crystal & symmetry & case & method & remark & result & measured \\
\hline
cobalt zirconium hexafluoride (CoZrF$_{6}$) & R-3, rhombohedral & at 3 GPa & DFT-HSE06 & - & calculated band gap E$_{g}$ 5.0 eV & - \\
strontium dihydride (SrH$_{2}$) & Fm-3m, cubic & - & DFT-HSE06 & - & calculated band gap E$_{g}$ 1.7 eV & - \\
β-barium fluorozirconate & - & +3% biaxial strain in the (001) plane & DFT (LDA) & doubtful: it relaxed to a cell whose proportions differ from the given one's by over 8% & frequency of the lowest Γ-point optical mode (negative values denote imaginary frequencies) -39.37 cm^-1 & - \\
Cd4 Mg1 S2 Te3 & R3m, rhombohedral & - & DFT (LDA) & - & formation energy from the elements -0.6 eV/atom & - \\
bismuth selenide chloride (BiSeCl) & P3m1, trigonal & - & r²SCAN+D3(BJ) & - & formation energy from the elements -0.8 eV/atom & - \\
GaTaO4 & Cmmm & - & PET-OMAD-S (machine-learned potential) & without LO-TO splitting & highest Γ-point phonon frequency 808 cm^-1 & - \\
zinc-blende InSb & F-43m & - & PET-OMAD-S (machine-learned potential) & - & atomic volume 35 Å3/atom & volume 33.98 Å³/atom (diffraction) \\
lanthanum oxytelluride (La$_{2}$O$_{2}$Te) & P-3m1, trigonal & - & MACE-MPA-0 (machine-learned potential) & without LO-TO splitting & highest Γ-point phonon frequency 329 cm^-1 & - \\
Ag1 Mg2 Pt1 & Fm-3m, cubic & - & DFT-PBEsol & - & electron-phonon resistivity at 300 K 5 μΩ cm & - \\
At2 Gd1 H1 & P6$_{3}$/mmc, hexagonal & - & rVV10 & - & highest spin magnetic moment among all atomic sites 6.819 Bohr magnetons & - \\
Al1 N2 Sc1 & R-3m, rhombohedral & -2.4% uniaxial strain along [11-20] & DFT-PBEsol & - & atomic volume 10 Å3/atom & - \\
Pt3 Si1 & Pm-3m, cubic & - & DFT-PBEsol & - & atomic volume 14 Å3/atom & - \\
Si4 Ta1 Ti3 & Pmm2, orthorhombic & - & DFT-HSE06 & - & density of states within about 0.2 eV of the Fermi energy 0.348 states/eV per atom & - \\
Nb1 V1 W1 & P-3m1, trigonal & - & DFT (LDA) & - & density of states within about 0.4 eV of the Fermi energy 1.116 states/eV per atom & - \\
Ga1 Ge1 Mn1 & Fmmm, orthorhombic & - & DFT-HSE06 & doubtful & atomic volume 17 Å3/atom & - \\
Bi3 Ge2 Mg2 P1 & C2, monoclinic & +6.75% shear strain between [001] and [010] & M11 & - & calculated band gap E$_{g}$ 3.8 eV & - \\